monoclinic NaFeO<sub>2</sub> in C2/m, No. 12, (001) biaxial strain, ε = +2% | CHGNet 0.3.0+D3(BJ) (machine-learned potential) (remark: doubtful) | mean atomic volume 10.9 Å³ per atom [measured: unstrained NaFeO2 (Pna21): volume = 13.60 Å³/atom (diffraction)]
SiC in P3m1 | PBEsol | mean atomic volume 10.6 Å³ per atom [measured: SiC (R3m): volume = 10.35 Å³/atom (diffraction)]
cubic BaCoGe in P2<sub>1</sub>3, No. 198 | PBE | mean atomic volume 23.9 Å³ per atom
rhombohedral LaYAl<sub>2</sub>O<sub>6</sub> in R32, No. 155, +1.2% uniaxial strain parallel to [0001] | PBEsol | mean atomic volume 10.6 Å³ per atom
MnVC2 in P-6m2, -1% uniaxial strain along [0001] | PBEsol | mean atomic volume 8.2 Å³ per atom
orthorhombic CdSb in Pbca, No. 61, (001) biaxial strain, ε = -0.75% | MACE-MPA-0+D3(BJ) (machine-learned potential) | mean atomic volume 28.6 Å³ per atom [measured: unstrained CdSb (Pbca): volume = 28.46 Å³/atom (diffraction)]
orthorhombic Sc<sub>2</sub>TaNbAg<sub>4</sub> in Pmm2, No. 25 | PBEsol | mean atomic volume 17.7 Å³ per atom
BaPbZr2O6 in Amm2, -1% biaxial strain in the (100) plane | PET-OMAD-S+D3(BJ) (machine-learned potential) | mean atomic volume 14.1 Å³ per atom
Y2OTe2 in P-6m2 | PBE | mean atomic volume 27.9 Å³ per atom
LaLuTi2O6 in I-42m | PBEsol | mean atomic volume 11.4 Å³ per atom
hexagonal CaCuP in P6<sub>3</sub>/mmc, No. 194, +3% uniaxial strain parallel to [0001] | r2SCAN | mean atomic volume 18.7 Å³ per atom
Ba2ZrTiO6 in Pmm2, at 3 GPa | rigid-ion Morse (force field) (remark: doubtful) | mean atomic volume 13.6 Å³ per atom
Nb2WMoSe8 in Pmm2, -0.75% uniaxial strain along [001] | GFN1-xTB (tight binding) | mean atomic volume 18.3 Å³ per atom
Sn3GeSi2N8 in Pm, -0.75% biaxial strain in the (100) plane | r2SCAN | mean atomic volume 13.4 Å³ per atom
monoclinic ordered W<sub>0.5</sub>Mo<sub>0.5</sub>S<sub>2</sub> in C2/m, No. 12, at a pressure of 3 GPa | PBE+D3(BJ) | mean atomic volume 16.6 Å³ per atom
monoclinic SnO<sub>2</sub> in C2/c, No. 15 | PBEsol | mean atomic volume 16.0 Å³ per atom [measured: SnO2 (P42/mnm): volume = 11.91 Å³/atom (diffraction)]
R8 Si in R-3 | PBEsol | mean atomic volume 17.8 Å³ per atom [measured: Si (Fd-3m): volume = 20.02 Å³/atom (298 K, diffraction)]
ilmenite-type MgSnO3 in R-3 | MACE-MPA-0 (machine-learned potential) | mean atomic volume 11.7 Å³ per atom
CoFe in R-3m | PBEsol | mean atomic volume 10.8 Å³ per atom [measured: CoFe (Pm-3m): volume = 11.66 Å³/atom (diffraction)]
GaInN2 in Cm | LDA | mean atomic volume 13.2 Å³ per atom
HfSiC2 in P3m1, P3m1 order with 25% unlike pairs | PBE | mean atomic volume 13.3 Å³ per atom
monoclinic ordered Sn<sub>0.6</sub>Si<sub>0.4</sub> in Cm, No. 8, (001) biaxial strain, ε = -2% | r2SCAN | mean atomic volume 27.8 Å³ per atom
Ni2In3 in P-3m1 | SCAN | mean atomic volume 17.3 Å³ per atom [measured: volume = 17.65 Å³/atom (diffraction)]
orthorhombic HfSi<sub>3</sub>O<sub>8</sub> in Fmm2, No. 42, at a pressure of 1.5 GPa | PBEsol | mean atomic volume 20.2 Å³ per atom
hexagonal Ti<sub>3</sub>Pb in P6<sub>3</sub>/mmc, No. 194, (0001) biaxial strain, ε = +1.2% | PBEsol | mean atomic volume 18.2 Å³ per atom
cubic Li<sub>2</sub>NaPb in Fm-3m, No. 225 | PBEsol | mean atomic volume 20.9 Å³ per atom
trigonal InAl<sub>2</sub>As<sub>3</sub> in P3m1, No. 156 | PBEsol | mean atomic volume 24.6 Å³ per atom
orthorhombic ordered Zr<sub>0.25</sub>Hf<sub>0.75</sub>O<sub>2</sub> in Pmm2, No. 25 | MACE-MPA-0 (machine-learned potential) | mean atomic volume 21.3 Å³ per atom
orthorhombic BaCa<sub>2</sub>Ti<sub>3</sub>O<sub>9</sub> in Cmmm, No. 65, at a pressure of 4.5 GPa | MACE-MPA-0 (machine-learned potential) | mean atomic volume 11.9 Å³ per atom
cubic K<sub>2</sub>CuBiBr<sub>6</sub> in Fm-3m, No. 225, at a pressure of 1 GPa | PET-MAD-S 1.6 (machine-learned potential) | mean atomic volume 31.5 Å³ per atom
rutile-type IrO<sub>2</sub>, +1% uniaxial strain parallel to [001] | PBE | mean atomic volume 11.0 Å³ per atom [measured: unstrained IrO2 (P42/mnm): volume = 10.68 Å³/atom (diffraction)]
ThCr2Si2-type KNi2Se2 in I4/mmm, at 4.5 GPa | PBE | mean atomic volume 18.7 Å³ per atom [measured: KNi2Se2 (I4/mmm) at ambient pressure: volume = 20.49 Å³/atom (300 K, diffraction)]